First-principles data

compound & space group & system & measured & theory & remark & result \\
\hline
Ir$_2$PdMg$_3$ & Cmmm, #65 & - & - & MS0 & - & density of states within about 0.2 eV of the Fermi level 0.487 states/eV per atom \\
HfCuGa & P$\bar{6}$m2, #187 & - & - & r2SCAN+rVV10+SOC & - & density of states within about 0.2 eV of the Fermi level 0.238 states/eV per atom \\
AgCuGa$_2$ & I4/mmm, #139 & - & - & r2SCAN+D3(BJ)-ATM & - & density of states within about 0.2 eV of the Fermi level 0.309 states/eV per atom; mean Fermi velocity 10.99 10⁵ m/s; Drude plasma energy (mean over directions) 9.321 eV; Drude plasma energy (in the basal plane) 9.621 eV; Drude plasma energy (along c) 8.691 eV; resistivity times mean free path, ρλ (mean over directions) 7.377 10⁻¹⁶ Ω m² \\
gamma′-Co$_4$N & - & biaxial ε$_∥$ = +2.4%, (001) plane & Co4N (Pm-3m): ordered moment = 1.75 μB (film, for Co, 17 K, polarised neutron reflectivity at 0.5 T) & LDA & - & density of states within about 0.2 eV of the Fermi level 1.461 states/eV per atom; spin polarisation near the Fermi level -75.67 %; largest spin moment on one atom 1.864 μB \\
AlLa & Pm$\bar{3}$m, #221 & - & - & LDA & - & density of states within about 0.2 eV of the Fermi level 0.508 states/eV per atom; mean Fermi velocity 3.859 10⁵ m/s \\
SrIn$_4$Bi$_2$ & C2/m, #12 & - & - & HSE & - & density of states within about 0.2 eV of the Fermi level 0.429 states/eV per atom \\
L12 ZnPt$_3$ & Pm$\bar{3}$m, #221 & in the MnPt$_3$ lattice & - & HSE & - & density of states within about 0.2 eV of the Fermi level 0.627 states/eV per atom; mean Fermi velocity 5.958 10⁵ m/s \\
Sc2AgAl & P4/mmm & - & - & LAK & - & density of states within about 0.2 eV of the Fermi level 0.562 states/eV per atom; mean Fermi velocity 3.781 10⁵ m/s \\
TiV2CN2 & I4mm & - & - & LDA (VWN) & - & density of states within about 0.2 eV of the Fermi level 0.557 states/eV per atom \\
LaCuAl$_6$ & P4/mmm, #123 & - & - & HSE & - & density of states within about 0.2 eV of the Fermi level 0.173 states/eV per atom \\
LaScSe$_2$ & R3m, #160 & - & - & r2SCAN+SOC & - & density of states within about 0.2 eV of the Fermi level 0.384 states/eV per atom; mean Fermi velocity 3.092 10⁵ m/s \\
Ag$_3$AuInSn & P3m1, #156 & - & - & LDA & - & density of states within about 0.2 eV of the Fermi level 0.356 states/eV per atom \\
Ti2CuGe & P4/mmm & +1% biaxial strain in the (001) plane, other dimensions held & - & GGA-PBEsol & - & density of states within about 0.2 eV of the Fermi level 1.015 states/eV per atom; mean Fermi velocity 2.586 10⁵ m/s; energy relative to the unstrained cell 2.607 meV/atom; mean in-plane stress, positive in tension 2.755 GPa \\
Sc2FeCuCo4C2 & I4/mmm & at 8 GPa & - & HSE & - & density of states within about 0.2 eV of the Fermi level 0.371 states/eV per atom \\
Zr2WSi6 & C222 & - & - & r2SCAN+rVV10 & - & density of states within about 0.2 eV of the Fermi level 0.225 states/eV per atom \\
V$_2$In$_2$N & R$\bar{3}$m, #166 & - & - & r2SCAN+SOC & - & density of states within about 0.2 eV of the Fermi level 0.653 states/eV per atom \\
AuCuGa4 & P4/mmm & - & - & vdW-DF-cx & - & density of states within about 0.2 eV of the Fermi level 0.301 states/eV per atom \\
PtAu & R$\bar{3}$m, #166 & - & - & BEEF-vdW & - & density of states within about 0.2 eV of the Fermi level 0.590 states/eV per atom; mean Fermi velocity 6.401 10⁵ m/s \\
TiNi & Pnma, #62 & in the TiIr lattice & - & r2SCAN+rVV10 & doubtful: the average over energy may be far from the value at the Fermi level itself, and can even change the other way & density of states within about 0.2 eV of the Fermi level 0.828 states/eV per atom \\
Hf2Ti2O & P-3m1 & on the lattice of Hf2Zr2O & - & LDA & - & density of states within about 0.2 eV of the Fermi level 0.952 states/eV per atom \\
HfCuSi$_2$ & P4/nmm, #129 & biaxial ε$_∥$ = +1.2%, (001) plane & - & optB88-vdW & - & density of states within about 0.2 eV of the Fermi level 0.416 states/eV per atom \\
W$_2$Al$_3$ & P4/m, #83 & - & - & r²SCAN & - & density of states within about 0.2 eV of the Fermi level 0.576 states/eV per atom \\
TaPt & Cmcm & +3% biaxial strain in the (010) plane & - & r2SCAN+SOC & - & density of states within about 0.2 eV of the Fermi level 0.694 states/eV per atom; mean Fermi velocity 3.334 10⁵ m/s; energy relative to the unstrained cell 34.07 meV/atom; mean in-plane stress, positive in tension 10.71 GPa \\
TaRhCo & P63/mmc & - & - & LDA & - & density of states within about 0.2 eV of the Fermi level 0.932 states/eV per atom \\